Simulation summary

compound	space group	case	experimental value	theory	off-diagonal fraction κOD/κL at 300 K (phonon Boltzmann transport, MLFF) [%]	proportion of heat-carrying phonon scattering due to 4-phonon interactions at 300 K (Peierls-Boltzmann equation, machine-learning force field) [%]	phonon mean-free-path at a normalised accumulated thermal conductivity of 0.5 at 300 K (Peierls–Boltzmann equation, ML interatomic potential) [nm]	a-axis lattice thermal conductivity at 300 K (BTE, machine-learned potential) [W m⁻¹ K⁻¹]	MLIP-BTE κl ∥ b at 300 K [W m⁻¹ K⁻¹]	lattice thermal conductivity κL in the c direction at 300 K from the phonon BTE with a machine learning interatomic potential [W m⁻¹ K⁻¹]
cuprite Cu₂O	-	temperature: 300	thermal conductivity 5.6 W/(m K) (single crystal, 300 K), thermal conductivity 5.58 W/(m K) (cuprite, 299 K)	Boltzmann equation in PET-MAD, on a structure that the potential relaxed and DFT didn't	5.74	30.8	6.5	4.37	4.37	4.37
AlGeO₃	P3̄1m	temperature: 300	-	Boltzmann equation in PET-MAD, on a structure that the potential relaxed and DFT didn't	1.08	2.0	234.2	51.30	51.30	23.47
CaMgSi₂O₆	C2/c	temperature: 300	thermal conductivity 5.38 W/(m K) (300 K)	Boltzmann equation in PET-OMat, on a structure that the potential relaxed and DFT didn't	9.23	5.8	16.3	4.73	4.56	8.56
TiSi₂O₆	P4₂/mnm	temperature: 300	-	Boltzmann equation in PET-MAD, on a structure that the potential relaxed and DFT didn't	6.51	4.4	19.7	14.24	14.24	17.59
CdGeAsP	I2₁2₁2₁	temperature: 300	-	Boltzmann equation in PET-MAD, on a structure that the potential relaxed and DFT didn't	1.00	10.0	216.4	8.50	8.92	8.33
Sr₂GeS₄	P2₁	temperature: 300	-	Boltzmann equation in PET-MAD, on a structure that the potential relaxed and DFT didn't	19.36	7.8	17.0	1.00	0.79	1.08
TiSn2O6	P42/mnm	temperature: 300	-	Boltzmann equation in PET-MAD, on a structure that the potential relaxed and DFT didn't	2.44	3.8	54.1	18.62	18.62	20.16
AgAl2AsSe2	I-4m2	temperature: 300	-	Boltzmann equation in PET-MAD, on a structure that the potential relaxed and DFT didn't	3.96	23.2	17.5	3.38	3.38	1.40